Q: What does r2SCAN+U give for Li3Fe2(AsO4)3 (space group P21/c)?
A: The cell volume per atom is 12 A^3/atom.
Measurements on it find a volume of 11.73 Å³/atom (diffraction).

Task: estimate the DFT-r2SCAN result for AuSnIrS₃ (space group Cmcm).
Answer: lightness in the CIE L*a*b* color space 70, a* value 0.00, CIE b* -1 and CIE 1976 a,b chroma 1

Task: estimate the r2SCAN+SOC result for Fe₃Ir (space group R3̄m).
Answer: magnetic anisotropy constant K -14.6 MJ/m³, MCA energy -1.6 meV per magnetic atom and spin magnetisation 2.15 T

Task: estimate the DFT-HSE06 result for In₃O₂F₅ (space group Pnma).
Answer: calculated direct band gap 3.11 eV and calculated band gap with SOC 3.10 eV

Q: What does DFT-r2SCAN give for ThNiSnH₂ (space group P6₃/mmc)?
A: The total DOS at the Fermi energy calculated with SOC is 0.08 per eV per atom.

Q: What does DFT-r2SCAN give for Zr₄Ru₂In₅ (space group P2/m)?
A: The unscreened free-electron (Drude) plasma energy is 3.02 eV, the unscreened plasma energy (minimum over polarisation directions) is 2.43 eV, the position of the lowest plasmon resonance is 13.96 eV, the opaque-surface solar absorptance α_sol is 42 %, the visible light transmission (VLT) through a 10 nm film is 21 % and the spectral width of the hyperbolic regime is 0.00 eV.

Q: What does r2SCAN+rVV10 give for Sn₂SeS₃ (space group Cm)?
A: The in-plane effective electron mass m*_e,∥ is 0.39 mₑ, the density of states effective mass for electrons is 1.5 mₑ, the N_C (300 K) is 4.5e+19 cm⁻³, the energy distance from the lowest conduction band to the next is 0.14 eV, the valence-band hole effective mass is 0.77 mₑ and the in-plane hole mass is 0.55 mₑ.

Q: What does DFT-r2SCAN give for BaCuSn₂ (space group Cmcm)?
A: The E_form is -0.4 eV/atom.

Q: What does r2SCAN+rVV10 give for LiBrO4·3H2O (space group P63mc)?
A: The cell volume per atom is 9 A^3/atom.
Experiment gives it a volume of 9.84 Å³/atom (296 K, diffraction).

Q: What does DFT-r2SCAN give for Cu₃B₂P₂O₉(HPO₄)(OH)₂ (space group Cc)?
A: The compression modulus is 104 GPa.

Q: What does DFT-r2SCAN give for LaMnGe3 (space group I4mm)?
A: The EFG tensor eigenvalue V_zz for La is 2.10 ×10²¹ V/m², the electric field gradient asymmetry η at the lanthanum nucleus is 0.18, the magnitude of e²qQ/h at the La site is 10.5 MHz, the highest NQR transition frequency for La is 2.23 MHz, the EFG tensor eigenvalue V_zz for Mn is -1.19 ×10²¹ V/m² and the electric field gradient asymmetry η at the manganese nucleus is 0.46.

Q: What does DFT-r2SCAN give for Rh2TiAl (space group Fm-3m)?
A: The average net Bader charge per Rh atom is -1.67 e, the average net Bader charge per Ti atom is 1.53 e and the average net Bader charge per Al atom is 1.81 e.

Q: What does DFT-r2SCAN give for ScCoSi₃ (space group I4mm)?
A: The Sc 3d PDOS at E_F (states/eV/Sc atom) is 0.37, the Co 3d PDOS at E_F (states/eV/Co atom) is 0.35 and the Si 3p PDOS at E_F (states/eV/Si atom) is 0.16.

Q: What does r2SCAN+rVV10 give for Cs2PdI6 (space group I4/mmm)?
A: The EFG tensor eigenvalue V_zz for Cs is 3.22 ×10²¹ V/m², the electric field gradient asymmetry η at the cesium nucleus is 0.00, the magnitude of e²qQ/h at the Cs site is 0.267 MHz and the highest NQR transition frequency for Cs is 0.057 MHz.

Task: estimate the DFT-r2SCAN result for LaCuAsF (space group P4/nmm).
Answer: cell volume per atom 17 A^3/atom

Q: What does DFT-r2SCAN give for YScSb (space group P4/nmm)?
A: The magnitude of the Sc spin magnetic moment with spin-orbit coupling is 0.31 μB and the total spin moment (SOC included) is 0.39 μB per formula unit.